r2SCAN + spin-orbit coupling run on Cu2ZnSnTe3Se in Cm, n-type conduction (remark: The undoped crystal's own electrons and holes change the coefficient by 10 μV/K or more up to 10¹⁹ per cm³ at 300 K, up to 10²⁰ at 600 K and up to 10²⁰ at 900 K, and the second set's often at heavier doping and lower temperature too. Those values, of which some even have their sign reversed, hang on the overlap, and on giving electrons and holes the same relaxation time. r2SCAN can close a real gap. HSE06 gives these bands a gap of 0.27 eV) finished: thermoelectric power (TEP) at 300 K with doping of 1e+18 per cubic centimetre = 4 μV K⁻¹, thermoelectric power (TEP) at 300 K with doping of 1e+19 per cubic centimetre = -4 μV K⁻¹, thermoelectric power (TEP) at 300 K with doping of 1e+20 per cubic centimetre = -52 μV K⁻¹, thermoelectric power (TEP) at 300 K with doping of 1e+21 per cubic centimetre = -24 μV K⁻¹
r2SCAN run on SmPd2Al3 in P6/mmm finished: plasma frequency along the a axis = 5.5 eV, plasma energy along the c axis = 5.4 eV
r2SCAN + spin-orbit coupling run on Be2Ge2AsP3 in C2 (remark: The undoped crystal's own electrons and holes change the coefficient by 10 μV/K or more up to 10¹⁸ per cm³ at 900 K, and the second set's often at heavier doping and lower temperature too. Those values hang on the gap, and on giving electrons and holes the same relaxation time. r2SCAN usually makes a gap too narrow. HSE06 gives these bands a gap of 1.44 eV) finished: intrinsic carrier conc. (T = 600 K) = 2.4e+15 cm⁻³, intrinsic carrier conc. (T = 900 K) = 1.3e+17 cm⁻³
r2SCAN run on Cu2InAlSeS3 in P1 (remark: signs depend on the cell's orientation) finished: d32 coefficient for second-harmonic generation = -22.8 pm/V, d22 coefficient for second-harmonic generation = -14.2 pm/V, d31 coefficient for second-harmonic generation = 12.4 pm/V, d23 coefficient for second-harmonic generation = -10.0 pm/V, d33 coefficient for second-harmonic generation = -5.96 pm/V, d16 coefficient for second-harmonic generation = -5.16 pm/V
r2SCAN run on Nd2MgRuO6 in P21/c finished: average self-force constant of Nd = 191 N/m, average self-force constant of Mg = 182 N/m, average self-force constant of Ru = 525 N/m, average self-force constant of O = 175 N/m
r2SCAN run on Sr2Ag3RuO6 in C2/m (remark: has imaginary modes; without LO-TO splitting) finished: highest optical phonon frequency at Γ = 657 cm⁻¹
r2SCAN run on CuInSiS4 in I-4 finished: elastic tensor component C11 = 68.9 GPa, elastic tensor component C12 = 27.0 GPa, elastic tensor component C13 = 42.3 GPa, elastic tensor component C33 = 68.0 GPa, elastic tensor component C44 = 36.3 GPa, elastic tensor component C66 = 26.0 GPa
r2SCAN+U run on Rb2UF6 in Cmcm finished: heat of formation = -3.64 eV atom⁻¹
HSE06 + spin-orbit coupling run on ordered Sn0.25Ge0.5Si0.25 in I-42d, n-type conduction finished: thermoelectric power (TEP) at 300 K with doping of 1e+18 per cubic centimetre = -487 μV K⁻¹, thermoelectric power (TEP) at 300 K with doping of 1e+19 per cubic centimetre = -293 μV K⁻¹, thermoelectric power (TEP) at 300 K with doping of 1e+20 per cubic centimetre = -124 μV K⁻¹, thermoelectric power (TEP) at 300 K with doping of 1e+21 per cubic centimetre = -42 μV K⁻¹
r2SCAN+rVV10 and r2SCAN run on Mg3BiSb in P3m1 (remark: signs depend on the cell's orientation) finished: piezoelectric matrix element e15 (stress-charge form) = -0.07 C m⁻², piezoelectric matrix element e22 (stress-charge form) = 0.10 C m⁻², piezoelectric matrix element e31 (stress-charge form) = -0.04 C m⁻², piezoelectric matrix element e33 (stress-charge form) = -0.03 C m⁻²
r2SCAN run on orthorhombic perovskite BaTiO3 finished: dNN(Ti–O) = 1.85 Å, dNN(Ba–O) = 2.77 Å
r2SCAN+U run on MgZnNiF6 in P-31c, at 600 K finished: a-axis lattice thermal conductivity of a single 100 nm grain = 3.0 W/mK, lattice thermal conductivity along the b axis within a single 100 nm grain = 3.0 W/mK, κL ∥ c (within one 100 nm grain) = 2.6 W/mK
r2SCAN run on Sc3NiZn2 in P4/mmm finished: superconducting gap Δ = 0.099 meV, London penetration length = 50 nm, coherence length ξ = 680 nm, Sommerfeld constant γ including the electron-phonon factor (1 + λ) = 14 mJ/(K² mol of formula units), DOS at EF summed over both spin channels = 0.68 per eV per atom, plasma energy ħω_p = 4.8 eV
r2SCAN+U run on Bi2NiO6 in P42/mnm finished: one-dimensional rms displacement of Bi atoms at 0 K = 0.027 Å, one-dimensional rms displacement of Ni atoms at 0 K = 0.039 Å, one-dimensional rms displacement of O atoms at 0 K = 0.059 Å
r2SCAN run on K(H3PO4)(H2PO4) in P21/c finished: rms vibrational amplitude of P in the a direction at 298 K = 0.137 Å, RMS atomic displacement (P, b axis, 298 K) = 0.156 Å, root-mean-square displacement of phosphorus along the c axis at 298 K = 0.135 Å, rms vibrational amplitude of O in the a direction at 298 K = 0.174 Å, RMS atomic displacement (O, b axis, 298 K) = 0.194 Å, root-mean-square displacement of oxygen along the c axis at 298 K = 0.166 Å
HSE06 + spin-orbit coupling run on As in Cmce, electrons finished: thermoelectric power (TEP) at 300 K with doping of 1e+18 per cubic centimetre = -339 μV K⁻¹, thermoelectric power (TEP) at 300 K with doping of 1e+19 per cubic centimetre = -158 μV K⁻¹, thermoelectric power (TEP) at 300 K with doping of 1e+20 per cubic centimetre = -60 μV K⁻¹, thermoelectric power (TEP) at 300 K with doping of 1e+21 per cubic centimetre = -37 μV K⁻¹
r2SCAN run on La3Ni4Ge4 in Immm (remark: without LO-TO splitting) finished: highest optical phonon frequency at Γ = 254 cm⁻¹
r2SCAN and r2SCAN+rVV10 run on InAsS4 in I-4 finished: ordinary refractive index = 2.325, index of refraction for c-polarized light = 2.392
r2SCAN run on YAgSb2 in P4/nmm finished: Tc using a Morel–Anderson pseudopotential μ* of 0.10 = 0.18 K, Tc using a Morel–Anderson pseudopotential μ* of 0.16 = 0.00 K
r2SCAN run on CdZnSeS in P3m1 (remark: signs depend on the cell's orientation) finished: electro-optical coefficient r33 = -4.07 pm/V, electro-optical coefficient r51 = 0.42 pm/V, electro-optical coefficient r22 = -0.34 pm/V, electro-optical coefficient r13 = 0.17 pm/V
r2SCAN run on Nb2O2F3 in C2/c finished: vibrational free energy F_vib at T = 50 K = 60 meV atom⁻¹, vibrational free energy F_vib at T = 100 K = 59 meV atom⁻¹, vibrational free energy F_vib at T = 200 K = 50 meV atom⁻¹, vibrational free energy F_vib at T = 298 K = 33 meV atom⁻¹, vibrational free energy F_vib at T = 600 K = -57 meV atom⁻¹, vibrational free energy F_vib at T = 1000 K = -231 meV atom⁻¹
HSE06 run on Cu2ScInO4 in P-3m1 finished: high-frequency relative permittivity = 4.50, n = 2.12, n_max − n_min = 0.174, reflectance R (hν < Eg) = 0.129, αel = 13.6 Å³ per formula unit
r2SCAN run on Ag3(SO4)F in P-43m finished: maximum Pockels coefficient r_max = 0.47 pm/V, maximum n³r = 2.98 pm/V, maximum n³r/ε with ε along the applied field = 0.34 pm/V, n = 1.851
r2SCAN+U run on pyr-FeF3 finished: mean atomic volume = 17.4 Å^3/atom [measured: volume 17.20 Å³/atom (diffraction)]
r2SCAN + spin-orbit coupling run on MgZnSe2 in R3m, electrons finished: thermoelectric power (TEP) at 600 K with doping of 1e+18 per cubic centimetre = -354 μV K⁻¹, thermoelectric power (TEP) at 600 K with doping of 1e+19 per cubic centimetre = -170 μV K⁻¹, thermoelectric power (TEP) at 600 K with doping of 1e+20 per cubic centimetre = -53 μV K⁻¹
HSE06 + spin-orbit coupling run on CaSi2B2O8 in P-1, n-type conduction finished: thermoelectric power (TEP) at 300 K with doping of 1e+18 per cubic centimetre = -477 μV K⁻¹, thermoelectric power (TEP) at 300 K with doping of 1e+19 per cubic centimetre = -282 μV K⁻¹, thermoelectric power (TEP) at 300 K with doping of 1e+20 per cubic centimetre = -118 μV K⁻¹, thermoelectric power (TEP) at 300 K with doping of 1e+21 per cubic centimetre = -46 μV K⁻¹
r2SCAN+rVV10 run on luzonite-type In0.75Ga0.25As in P-43m (remark: without LO-TO splitting) finished: highest optical phonon frequency at Γ = 233 cm⁻¹
r2SCAN run on BaSrHfSnO6 in F-43m (remark: has imaginary modes) finished: high-frequency relative permittivity = 4.05, n = 2.01, n_max − n_min = 0.000, reflectance R (hν < Eg) = 0.113, αel = 16.8 Å³ per formula unit, highest polar LO phonon frequency = 737 cm⁻¹
r2SCAN+U and HSE06 run on Sc7V9O24 in P1 finished: band center of the strongest IR absorption = 409 cm⁻¹, IR intensity of the most intense mode = 3366 km/mol, total integrated IR intensity = 40056 km/mol, highest polar LO phonon frequency = 738 cm⁻¹
HSE06 + spin-orbit coupling run on Ag5VS4F2 in Amm2 finished: σa/τ (undoped, 600 K) = 0.00026 ×10¹⁸ per Ω m s, σa/τ (undoped, 900 K) = 0.014 ×10¹⁸ per Ω m s, intrinsic b-axis conductivity per unit relaxation time (σb/τ) at T = 600 K = 0.00026 ×10¹⁸ per Ω m s, intrinsic b-axis conductivity per unit relaxation time (σb/τ) at T = 900 K = 0.018 ×10¹⁸ per Ω m s, σc/τ (undoped, 600 K) = 0.00023 ×10¹⁸ per Ω m s, σc/τ (undoped, 900 K) = 0.015 ×10¹⁸ per Ω m s
r2SCAN run on Ag2CdSiTeS3 in Cm finished: highest polar LO phonon frequency = 523 cm⁻¹
r2SCAN+U run on CaNi3(P2O7)2 in P21/c, evaluated at temperature T = 300 K finished: ω at 50% κph accumulation (100 nm grains) = 81 cm⁻¹, ω at 90% κph accumulation (100 nm grains) = 200 cm⁻¹